Simulation summary

In the lab, BiTeCl (P63mc) shows a = 4.245, c = 12.399 Å (hexagonal layered low-pressure phase, single crystal, single-crystal XRD). BiTeCl (#186) was studied in r²SCAN+D3, where its a equals 4.262 angstrom and its c equals 12.642 angstrom. When GdPt2 (Fd-3m) is measured, a = 7.577 Å (C15 Cu2Mg type). GdPt2 (Fd-3m) was studied in HSEsol, where its a equals 7.608 angstrom.